Mn2Mo2Cr3Ru in Pmmm | PBEsol+DMFT | theoretical energy gap 0.00 eV
ZrNbCu$_{2}$Sn$_{4}$ in No. 35, P4mm-ordered | BEEF-vdW | theoretical energy gap 0.00 eV
C$_{6}$H$_{6}$S$_{6}$ in No. 14 | HSE06+D3(BJ) | theoretical energy gap 3.36 eV
lapieite (CuNiSbS$_{3}$), +1% equibiaxial strain in (001) | HSE06 | theoretical energy gap 1.45 eV
Mn$_{2}$O$_{3}$ in No. 148 | HSE06 | theoretical energy gap 0.00 eV; vs observed: Mn2O3 (ζ, perovskite, P-1): band gap = 0.45 eV (direct)
COSe in R3m, on the lattice of COS | GW (G0W0 from HSE06) | theoretical energy gap 7.56 eV
MgCd2Te3 in Imm2 | HSEsol | theoretical energy gap 2.03 eV
MoO$_{3}$ in No. 63, uniaxial [100] strain of +2%, laterally clamped | r²SCAN | theoretical energy gap 0.34 eV; vs observed: unstrained MoO3 (Pnma): optical gap = 3.05 eV (direct edge, optical spectra)
Pd$_{6}$CoAl$_{2}$ in No. 69 | HSE12 (remark: not the ground state) | theoretical energy gap 0.00 eV
Ba$_{3}$La$_{6}$CoCu$_{2}$ in No. 162, 33% unlike-species pairs, P$\bar{3}$1m ordering | HSE06 | theoretical energy gap 0.00 eV
SrPbSn$_{2}$O$_{6}$ in No. 121, +3% equibiaxial strain in (100) | r²SCANh | theoretical energy gap 2.63 eV
C$_{2}$H$_{3}$HgClN in No. 11 | HSE06+D3(BJ) | theoretical energy gap 0.00 eV
PbHfSiO$_{5}$ in No. 15, +1.5% equibiaxial strain in (100) | GGA-PBEsol | theoretical energy gap 3.39 eV
InGa$_{5}$P$_{2}$Sb$_{4}$ in No. 156 | N12 | theoretical energy gap 0.00 eV
Ga$_{6}$Al$_{2}$Se$_{5}$S$_{3}$ in No. 156, under 3 GPa | HSE06+D3 | theoretical energy gap 1.55 eV
Cu$_{2}$Cd$_{2}$SSe$_{3}$ in No. 65, lattice parameters set to Cu$_{2}$Ge$_{2}$SSe$_{3}$ values | GGA-PBEsol | theoretical energy gap 0.00 eV
HfGeO$_{4}$ in No. 65, -1.2% equibiaxial strain in (100) | GGA-PBEsol | theoretical energy gap 1.55 eV
NbPd2 in Immm, +3% uniaxial strain along [100], other dimensions held | HSE06 | theoretical energy gap 0.00 eV
Pt$_{3}$AgCu$_{4}$ in No. 10 | WC | theoretical energy gap 0.00 eV
PdCo$_{2}$PtSn$_{2}$ in No. 156, lattice parameters set to PdCo$_{2}$PtGe$_{2}$ values | PBEsol+DMFT | theoretical energy gap 0.00 eV
CH$_{3}$SiNO in No. 62 | RS-DDH | theoretical energy gap 9.32 eV
Sr$_{2}$CuGaO$_{3}$S in No. 129, [001], [110] shear strain component = +1.8% | MGGAC | theoretical energy gap 1.52 eV; vs observed: unstrained Sr2CuGaO3S (P4/nmm): band gap = 2.43 eV (powder, diffuse reflectance)
TiPtTe$_{4}$ in No. 164 | optB88-vdW | theoretical energy gap 0.00 eV
Ru2TaVO8 in Imm2, +2.4% biaxial strain in the (010) plane | TASK | theoretical energy gap 0.00 eV
Sr4Li3AgTe4F4 in I-42m | r²SCAN | theoretical energy gap 2.97 eV
PtIrNiSi3 in Pm | HISS | theoretical energy gap 0.00 eV
HfZr3Mo2Si4 in Amm2 | rMS-RPBEl | theoretical energy gap 0.00 eV
NaNbWO6 in P-421m | DD-r²SCANH | theoretical energy gap 4.53 eV
Nb8Co4SnSb3 in Cm, -1.2% biaxial strain in the (100) plane | LDA | theoretical energy gap 0.00 eV
MgZnO$_{2}$ in No. 156, uniaxially strained by +3% along [11$\bar{2}$0] | HSE06 | theoretical energy gap 3.44 eV; vs observed: Mg0.5Zn0.5O (alloy): band gap = 4.5 eV (film, metastable solid solution)
wurtzite CdSe in No. 186 | DD-r²SCANH | theoretical energy gap 1.92 eV; vs observed: band gap = 1.75 eV (hexagonal)
V$_{2}$O$_{5}$ in No. 55, [010], [001] shear strain component = +3% | HSE06 | theoretical energy gap 2.50 eV; vs observed: unstrained V2O5 (Pmmn): band gap = 2.34 eV